First-principles data

ordered Ge0.9375Si0.0625 (Pm), -1.5% strain applied along the [010] axis / Tersoff (force field) / energy relative to the unstrained cell 2.226 meV/atom / uniaxial stress, positive in tension -2.132 GPa
ScInN2 (R-3m) / GGA-PBE / calculated smallest direct gap 1.375 eV
SnVTi2Se8 (P-3m1), -1.2% biaxial strain parallel to (0001) / PBE+D3(BJ) / calculated band gap 0.00 eV
Fe4AsPCl2 (P4mm), +3% equibiaxial strain in (001), other strain components zero / PBE+D3(BJ) / mean distance to the nearest neighbour 2.370 Å / shortest distance from Cl to its first shell of neighbours 2.419 Å / longest distance from Cl to its first shell of neighbours 2.433 Å
diamond cubic Si (Fd-3m) / GW (G0W0@LDA) / calculated smallest direct gap 3.186 eV; vs lab value: smallest direct gap 3.4 eV (diamond, approximate)
cubic CdS (F-43m) / GGA-PBEsol (remark: without LO-TO splitting) / highest zone-center phonon 235 cm⁻¹; vs lab value: CdS (F-43m): highest zone-centre phonon 246 cm⁻¹ (film, 4.1 nm, 100 K, in situ resonant Raman)
B2NP (R3m) / PET-MAD-S 1.6 (machine-learned potential) (remark: without LO-TO splitting) / highest zone-center phonon 1010 cm⁻¹
GaP (R-3m) / PBE+D3 / bulk modulus 77 GPa; vs lab value: GaP (zincblende, F-43m): bulk modulus 88.7 GPa
GeSb2Se4 (I-4m2) / rev-vdW-DF2 / lattice constant a 5.714 Å / lattice constant c 11.25 Å / density 5.715 g/cm³ / mean distance to the nearest neighbour 2.822 Å / shortest distance from Ge to another atom 2.780 Å
ZB InP, +0.5% biaxial strain parallel to (001) / GW (G0W0@PBE) / calculated smallest direct gap 0.839 eV; vs lab value: unstrained InP (F-43m): band gap 1.35 eV (300 K)
Sn3VS6Se2 (P2/m), -1.6% biaxial strain parallel to (001) / PBE+D3(BJ) / lattice constant a 6.291 Å / lattice constant b 3.524 Å / lattice constant c 11.74 Å / density 4.834 g/cm³ / mean distance to the nearest neighbour 2.509 Å / shortest distance from V to its first shell of neighbours 2.411 Å
HfF2Br2 (Cmmm) / PBE+D3(BJ) (remark: doubtful) / hole mass (harmonic mean over directions) 1.317 m_e
alpha-quartz SiO2 (P3221) / GGA-PBE / energy relative to the P63/mmc structure -1.31 meV/atom
BiCrS2Br2 (Pmm2), +2.4% uniaxial strain along [010] / rev-vdW-DF2 / lattice constant a 3.742 Å / lattice constant b 5.298 Å / lattice constant c 8.096 Å / density 5.018 g/cm³ / mean distance to the nearest neighbour 2.610 Å / shortest distance from Br to its first shell of neighbours 2.534 Å
MoHfO5 (I4mm), at 7.5 gigapascals / GGA-PBEsol / lattice constant a 5.231 Å / lattice constant c 9.207 Å / density 4.672 g/cm³ / mean distance to the nearest neighbour 1.826 Å / shortest distance from Hf to its first shell of neighbours 1.928 Å / longest distance from Hf to its first shell of neighbours 1.981 Å
AlGa5As6 (R3), +3.6% biaxial strain parallel to (0001) / GFN1-xTB (tight binding) / energy relative to the unstrained cell 21.77 meV/atom / mean in-plane stress, positive in tension 3.870 GPa